Computed values

We ran GFN1-xTB (tight binding) on hcp Ti ((0001) biaxial strain, ε = -2.4%) and found that its volume is 17.8 Å³/atom. Experiment gives unstrained Ti (P63/mmc) a volume of 17.64 Å³/atom (diffraction). When SrAlGeH (space group P3m1, #156) is calculated with PBE, the volume is 19.7 Å³/atom.